Calculated properties

Crystal	Space group	System	Functional	Remark	Result	lab value
NiPtY	#189	-	PET-OMat-S (machine-learned potential)	without LO-TO splitting	ω_max(Γ) 257 cm⁻¹	-
IrSn	#63	-	MACE-MPA-0 (machine-learned potential)	-	atomic volume 20.0 Å³ per atom	IrSn (P63/mmc): volume = 19.05 Å³/atom (diffraction)
NbAu4Ag	P4/mmm	-	MACE-MPA-0 (machine-learned potential)	without LO-TO splitting	ω_max(Γ) 184 cm⁻¹	-
(0 1 0)-oriented Be2SSe4Zn3 surface	#8	5.7 Å thin film	HISS	-	ionisation energy 6.79 eV	-
Ga3PSb2	#146	In incorporated on the Ga sublattice (site 3 of 4), substitution level 1/24	AM05	doubtful: it includes the strain energy of another functional's geometry	substitution energy 0.43 eV	-
tetragonal calcium wolframate	-	Mn incorporated on the W sublattice, with 25% manganese	r2SCAN+rVV10	-	total spin magnetic moment of the cell 1 Bohr magnetons; largest single-site spin moment (m_max) 0.828 Bohr magnetons	-
MnNi5	#189	-	PBEsol	-	atomic volume 10.7 Å³ per atom	-
(1 0 0)-oriented PtTa5 surface	#12	9.6 Å thin film	EAM (force field)	-	γ_surf 2.54 J/m^2	-
Y5Sc3As7P	R3m	-	r2SCAN	-	θD from the mean sound velocity 390.1 K	-
ScOCl	Pmmn	-	r2SCAN+rVV10	-	atomic volume 18.4 Å³ per atom	-
As2GaIn4Sb3	#119	neutral In-on-Sb antisite defect (site 1 of 2), 30-atom simulation cell, with respect to the elemental phases	r2SCAN	-	energy of formation 1.49 eV	-
S3TeW2	#12	2D form, number of layers: 4	r2SCAN+D3(BJ)	-	electron affinity (EA) 3.51 eV	-
Ag13Al2Ga11O26	#2	two widely spaced dopants	PBE0	doubtful: it includes the strain energy of another functional's geometry	E_int of the pair (< 0 for attraction) -0.005 eV	-
(0 0 1)-oriented Ni6Pt5V surface	#71	11.3 Å thin film	HSE06	-	calculated band gap 0.00 eV	-
rubidium copper trifluoride (RbCuF3)	-	(100)-oriented film, roughly 12 Å in thickness, outermost F sites occupied by H	r2SCAN	doubtful	WF 4.64 eV	-
Ir5NbV2	#38	-	optB88-vdW	-	mean density of states in a window of roughly ±0.4 eV centred on EF 0.836 states/eV per atom	-
EuGe2Zn2	#139	-	PBEsol+D3(BJ)+U	-	magnetization M 1.42 μB per atom	saturation moment per atom = 1.32 μB (powder, in a saturating field, 2 K, magnetization at 5.5 T)
SrPdTe	I41md	-	PBEsol	-	lowest q = 0 optical phonon frequency ν_opt (minus sign if imaginary) 45.55 cm⁻¹	-
AlBiSe	P21/m	-	rVV10	-	bulk modulus K 20 GPa	-
Sr2In3GaS8	P222	-	vdW-DF3-opt1	doubtful: it includes the strain energy of another functional's geometry	E_mix (ref. SrIn2S4 and SrGa2S4, both I422) 7.375 meV per atom	-
(0 0 1)-oriented Nb2W surface	#139	14.6 Å thin film	LDA	-	WF 3.45 eV	-
SnGe3Se3S	Amm2	-	HSE06	-	atomic volume 23.3 Å³ per atom	-
Cs2HfTe10TiU2	#10	-	PBEsol	-	atomic volume 32.4 Å³ per atom	-
(10-10)-oriented AlCaPt surface	#189	5.9 Å thin film	MS1	doubtful	mean density of states in a window of roughly ±0.2 eV centred on EF 0.319 states/eV per atom	-
Fe2Ni3Pd2Pt3	#1	-	r2SCAN-L	doubtful: it includes the strain energy of another functional's geometry	E_form -0.11 eV atom⁻¹	-
Pd3Al	P4/mbm	neutral Al-on-Pd antisite (12-fold site), 32-atom cell, Pd-rich	PBEsol	-	energy of formation 1.49 eV	-
Cu2In2SSe4Zn	#8	-	r2SCAN	-	density 5.438 g/cc; mean nearest-neighbour (NN) spacing 2.410 angstrom; unit-cell parameter a 21.08 angstrom; lattice parameter b 4.060 angstrom; lattice parameter c 5.706 angstrom; angle β between the conventional lattice vectors a and c 105.7 deg	-
HgSe2Zn	#8	-	vdW-DF2	-	Hill-averaged shear modulus GH 13.85 GPa; VRH-averaged elastic modulus E 37.06 GPa; highest Γ-point phonon frequency of the simulation cell 175.4 cm⁻¹; E_mix (ref. ZnSe and HgSe, both P63mc) 21.84 meV per atom; VRH Poisson's ratio 0.338; aggregate compressional wave velocity VP 3.092 km/s	-
Co2PtNiCu4	P3m1	(11-20) surface, 3.8 Å film	HISS	-	WF 4.35 eV	-
(1 0 0)-oriented HfNb2O8Ti surface	#44	10.1 Å thin film	r2SCAN+rVV10	doubtful: a label or description may not fit the structure that was computed	γ_surf 1.10 J/m^2	-
SiO2	Ibam	Ir substituting for Si (site 1 of 2), 1 in 12	LDA	-	total spin magnetic moment of the cell 1 Bohr magnetons; largest single-site spin moment (m_max) 0.593 Bohr magnetons	-
MoTaW2	#47	neutral W vacancy defect (next to 4 Mo and 4 W), 32-atom simulation cell, with respect to the elemental phases	r2SCAN	-	energy of formation 4.83 eV	-